Simulation summary

| Formula | Symmetry | System | Method | Result | measured |
|---|---|---|---|---|---|
| Zn3BeSe4 | P-43m | - | r2SCAN+rVV10 | modulus of rigidity 35 GPa; tensile modulus 89 GPa | - |
| GaAlSb₂ | R3m | - | r2SCAN | atomic volume 29.2 Å³/atom | - |
| Ca₂ZrF₈(110) slab | I4̄2m | - | r2SCAN | E_vac − E_VBM 9.27 eV | - |
| Ag4Bi2O5 | Pnna | (101) surface | r2SCAN | E_vac − E_VBM 4.85 eV | - |
| NiCrO₄ | Cmcm | - | r2SCAN | formation energy per atom -1.65 eV atom⁻¹ | - |
| Heusler Co₂TiGe | - | - | r2SCAN | atomic volume 12.2 Å³/atom | - |
| YBiO₃ | R3c | - | r2SCAN+rVV10 | density 7.41 g/cc; energy relative to competing phases 62 meV/atom; atomization energy per atom 5.68 eV atom⁻¹ | - |
| SrZrNi₂As₂ | P3̄m1 | - | r2SCAN+rVV10 | modulus of rigidity 54 GPa; tensile modulus 139 GPa | - |
| cubic double perovskite Sr₂AlNbO₆(110) slab | - | - | r2SCAN | surface energy σ 1.46 J m-2 | - |
| ferropseudobrookite (FeTi₂O₅) | - | transition: Néel | HSE06 fit to orders, Monte Carlo | Néel point from a fit to magnetic orders with the HSE06 hybrid functional 17 K | Néel temperature 41.8 K (with Fe and Ti partly mixed on their sites, by muon-spin rotation, on single crystals) |
| NdTiBi₃ | Pbcm | - | r2SCAN+rVV10 | density 9.74 g/cc; energy relative to competing phases -5 meV/atom; DOS at E_F 0.43 per eV per atom | - |
| Rb₃SeF | Pm3̄m | - | AFQMC on cohesion (with the RPA's size correction) | E_coh (AFQMC) 3.065 eV atom⁻¹; correlation share of E_coh 35 % | - |
| Bi₂CuO₄ | P4/ncc | - | r2SCAN+U | formation energy per atom -1.24 eV atom⁻¹ | - |
| Nb2CrB2 | P4/mbm | - | r2SCAN | formation energy per atom -0.66 eV atom⁻¹ | - |
| Sc₂MoO₆ | P4₂/mnm | - | r2SCAN | average voltage vs. Li down to 0.05 V 1.65 V; Li storage capacity down to 0.05 V 571 mAh/g; volume change on Li uptake down to 0.05 V 37 % | - |
| Y₆Ga₂N | Fm3̄m | - | PBEsol | modulus of rigidity 45.5 GPa; tensile modulus 112 GPa | - |
| MnCo₂Al₄(011̄5) slab | R3̄m | - | r2SCAN | vacuum work function 4.46 eV | - |
| L10 FeNi | - | - | the RPA on formation and cohesion (on r2SCAN's orbitals) | RPA atomization energy per atom 4.33 eV atom⁻¹; compound formation energy from RPA total energies -0.095 eV atom⁻¹ | - |
| Mg₂Fe₂O₅ | Cmcm | - | r2SCAN | modulus of rigidity 82.3 GPa; tensile modulus 214 GPa | - |
| SrCa2Ti2O7 | I4/mmm | (101) surface | r2SCAN | surface energy σ 1.14 J m-2 | - |
| Li2CdGeS4 | Pmn21 | (230) surface | r2SCAN+rVV10 | surface energy σ 0.44 J m-2 | - |
| ThCr₄Al₈ | I4/mmm | - | r2SCAN | largest local moment 2.89 μ_B; spontaneous magnetization 0.00 T; magnitude of the spin polarisation P at the Fermi energy 0.00 %; energetic preference for ferromagnetism over the lowest-lying alternative ordering -333 meV per magnetic atom | - |
| Ruddlesden-Popper Sr₂CoO₄ | - | double counting: following, bands: pbesol, kelvin: 600 | PBEsol+DMFT at 600 K | percentage of magnetic-ion-derived states at the poorer edge of the DMFT gap E_g, reported as 0 if E_g is zero or set by a wide band 0.00 % | - |
| Y3ZnN | Pnma | (001) surface | r2SCAN | surface energy σ 1.38 J m-2 | - |
| NbCo₂Ni | R3̄m | - | PBEsol+DMFT at 600 K with a fixed double counting, paramagnetic | gap in the paramagnetic DMFT spectral function 0.0 eV; m*/m_DFT from DMFT 1.54; Sommerfeld coefficient γ per formula unit from DMFT 14.8 mJ/(mol K²); largest DMFT instantaneous on-site magnetic moment (z component) 1.74 μ_B; maximum persistent local magnetic moment along one axis in the paramagnetic state (DMFT) 0.30 μ_B | - |
| Ho₃AlC₃ | Pnma | - | r2SCAN | K_0 123 GPa | - |
| Ce₂Rh₄Pt₂B | P4/mmm | - | r2SCAN | modulus of rigidity 57 GPa; tensile modulus 154 GPa | - |
| ZrTi₂H₄ | Fd3̄m | - | derived from the RPA on formation and cohesion (on r2SCAN's orbitals) | RPA-calculated energy of formation per atom of hydrogen -0.776 eV | - |
| double perovskite Ba₂MnMoO₆ | - | - | r2SCAN+U, by a search for non-collinear orders | net magnetic moment (non-collinear calculation) 0.00 μB per formula unit | - |
| Sc₂Al(112̄0) slab | P6₃/mmc | - | r2SCAN | surface energy σ 1.28 J m-2 | - |
| CdSiP2 | I-42d | - | the RPA on a second structure type (on r2SCAN's orbitals) | RPA total energy of the α-NaFeO₂-type polymorph relative to this structure 317 meV/atom; magnitude of the RPA total-energy difference relative to the α-NaFeO₂-type phase 317 meV/atom | - |
| ThNi2In2 | C2/m | - | r2SCAN | density 9.73 g/cc; energy relative to competing phases -24 meV/atom; atomization energy per atom 4.44 eV atom⁻¹; DOS at E_F 0.50 per eV per atom | - |